Simulation summary

compound; space group; system; functional; volume per atom [Å3/atom]; experiment
In3GaBNP4; Cm; -; DFT-PBEsol; 19; -
TiCu3; P4/mmm; -; DFT (LDA); 12; -
α-Sn; Fd-3m; (111) in-plane biaxial strain of +1%; DFT-r2SCAN; 36; unstrained Sn (Fd-3m): volume 34.19 Å³/atom (diffraction)
chalcopyrite CdSiAs2; I-42d; +1% biaxial strain in the (100) plane; mBEEF; 24; -
RbSbF6; Fm-3m; -; DFT-PBEsol; 25; -
SnSi5C6; P3m1; -; DFT (LDA); 11; -
β-InSe; P6_3/mmc; uniaxial [11-20] strain of +0.5%; rVV10; 31; -
h-MgO; P6_3/mmc; pressure: 2 GPa; rigid-ion Morse (force field); 11; MgO (Fm-3m) at ambient pressure: volume 9.34 Å³/atom (296 K, diffraction)